Computed values

B5C2N5 (Pmma)
functional: HSE
theoretical band gap Eg: 1.87 eV

Pd₆SiAs (Pmc2₁, orthorhombic)
functional: MS2
average volume per atom: 14.8 Å^3/atom

NbPtAl (F4̄3m, cubic), temperature: 300, doping: 20
functional: scattering in proportion to the density of states in r²SCAN with spin-orbit coupling
n-type Seebeck coefficient S (n = 10²⁰ cm⁻³, T = 300 K, scattering rate ∝ DOS): -10 uV/K
p-type Seebeck coefficient S (10²⁰ cm⁻³, 300 K, DOS-proportional scattering): -14 uV/K

BaSrBiInS₅ (Cmc2₁, orthorhombic)
functional: HSE
theoretical minimum direct band gap: 2.81 eV
theoretical fundamental gap including spin–orbit effects: 2.09 eV

Ag₂InAlTe₄ (I4̄, tetragonal)
functional: r²SCAN+rVV10
average volume per atom: 31.8 Å^3/atom

Ca8Sb4H2IBr (I422)
functional: r²SCAN
magnetic moment per atom: 0.00 μB per atom

ZrRhGe (F-43m)
functional: r²SCAN
mass per unit volume: 7.78 g/cm³
energy relative to competing phases: 210 meV/atom
atomization energy per atom: 5.80 eV per atom
N(EF): 1.66 per eV per atom

NaLa₁₂Sn₂VO₂₄ (R3, rhombohedral)
functional: r²SCAN
average volume per atom: 17.1 Å^3/atom

Nb₄Al₄Si₇C₁₄ (P3m1, trigonal)
functional: r²SCAN
average volume per atom: 10.9 Å^3/atom

CaTiO₃ (R3c, rhombohedral)
functional: r²SCAN
modulus of rigidity: 79 GPa
Young's modulus E: 201 GPa
experimental value: CaTiO3 (perovskite, Pnma): shear modulus = 104 GPa (isotropic aggregate)

Ce2Be17 (R-3m)
functional: r²SCAN
modulus of rigidity: 116 GPa
Young's modulus E: 256 GPa

Fe2Co2NiAl5 (R-3m)
functional: r²SCAN
mass per unit volume: 6.19 g/cm³
energy relative to competing phases: 33 meV/atom
atomization energy per atom: 4.56 eV per atom
N(EF): 0.21 per eV per atom

La2CuO4 (Cmce)
functional: r²SCAN+U+rVV10
modulus of rigidity: 69 GPa
Young's modulus E: 177 GPa
experimental value: shear modulus = 63 GPa (ceramic, corrected to zero porosity), Young's modulus = 152 GPa (ceramic, corrected to zero porosity)

Nb₄C₂N (I4/mmm, tetragonal)
functional: r²SCAN
average volume per atom: 12.4 Å^3/atom

ScInI₆ (R3, rhombohedral)
functional: r²SCAN
ε∞ (r2SCAN): 4.68

wurtzite InN
functional: the study of doping limits (r²SCAN, against HSE06's band edges)
p-type Fermi-level pinning energy above the valence-band maximum: 0.09 eV
n-type dopability limit below the conduction-band minimum (CBM): -2.89 eV

CdZn₄Se₅ (I4̄, tetragonal)
functional: r²SCAN
average volume per atom: 23.8 Å^3/atom

Cs₃PO₄ (P2₁3, cubic)
functional: r²SCAN
ΔHf: -2.33 eV per atom
experimental value: Cs3PO4 (Pnma): formation enthalpy = -1909 kJ/mol (298 K)

K3Au3Br8 (C2/c), Ca on K's site
functional: the study of a defect (r²SCAN+rVV10, against HSE06's band edges, with one trapped carrier's self-interaction removed)
defect formation energy at mid-gap under the most favorable growth conditions: 1.11 eV

In₄GaAs₅ (R3m, rhombohedral)
functional: HSEsol
magnetic moment per atom: 0.00 μB per atom

CdIn₂As₂Te (P3m1, trigonal)
functional: r²SCAN+rVV10
mass per unit volume: 5.70 g/cm³
energy relative to competing phases: 33 meV/atom
atomization energy per atom: 2.92 eV per atom

KSi₁₈As₆ (P3̄1m, trigonal)
functional: r²SCAN
ΔHf: -0.09 eV per atom

Cs₂B₆H₆ (Fm3̄m, cubic)
functional: r²SCAN
ΔHf: -0.37 eV per atom

CsNO2 (P3121)
functional: HSE
theoretical band gap Eg: 4.53 eV

Sc₉Ti₂Ta₂C₁₁ (P1̄, triclinic)
functional: a learned potential, on a structure that the potential relaxed and DFT didn't
volume after relaxation with a machine-learning interatomic potential instead of DFT: 13.15 Å^3/atom
energy of formation ΔEf from a machine-learned interatomic potential at the geometry optimized with that potential rather than DFT: -0.678 eV per atom
ΔE_MLIP vs. competing phases (MLIP-relaxed, not DFT-relaxed): 70 meV/atom

(011̄2) WO₃ surface (R3c, rhombohedral)
functional: r²SCAN
E_surf: 0.48 J/m²

(1 1 0) Pb₁₆PtZr₁₆O₄₇ surface (P1, triclinic)
functional: r²SCAN
E_surf: 0.74 J/m²

Al₃PSe₃ (Pmm2, orthorhombic)
functional: r²SCAN+rVV10
theoretical band gap Eg: 1.47 eV

YScO₂(O₂) (P2₁/m, monoclinic)
functional: r²SCAN
average volume per atom: 11.8 Å^3/atom

Be₄Si₄SbAs₇ (P1, triclinic)
functional: HSE
theoretical minimum direct band gap: 1.53 eV
theoretical fundamental gap including spin–orbit effects: 1.16 eV
mass per unit volume: 4.23 g/cm³
energy relative to competing phases: 30 meV/atom

(011̄3) NaY₂Al₇C₇ surface (P3̄m1, trigonal)
functional: r²SCAN
remark: may be polar
E_surf: 1.74 J/m²

SrSi (I4₁/acd, tetragonal)
functional: r²SCAN
average volume per atom: 28.0 Å^3/atom
experimental value: SrSi (Cmcm): volume = 27.64 Å³/atom (diffraction)